Cu<sub>7</sub>Zr<sub>2</sub> in C2/m, monoclinic
functional: r2SCAN meta-GGA
formation energy from the elements: -0.17 eV atom⁻¹

Mg3Au in I4/mmm
functional: PET-MAD, harmonic (on a structure that the potential relaxed and DFT didn't)
lowest Γ-point optical phonon frequency from a machine-learned potential (negative if imaginary): 102 cm-1
highest Γ-point phonon frequency without LO-TO splitting (machine-learning potential): 290 cm-1
lowest vibrational wavenumber among modes that double the unit cell (machine-learned force field, negative when imaginary): 17 cm-1
frequency of the most unstable phonon mode with a machine-learned interatomic potential (negative, or 0 if all modes are stable): 0 cm-1
highest phonon frequency from a machine-learned interatomic potential: 330 cm-1
⟨ω<sub>ph</sub>⟩ (ML potential): 178 cm-1

V<sub>2</sub>ScGeB<sub>4</sub> in P3m1, trigonal
functional: r2SCAN meta-GGA
shear modulus of elasticity: 159 GPa
E-modulus: 376 GPa

AgAuCl4 in P21/c
functional: rev-vdW-DF2
mean atomic volume: 23.7 Å³ per atom
observed: AgAuCl4 (C2/c): volume 24.88 Å³/atom (diffraction)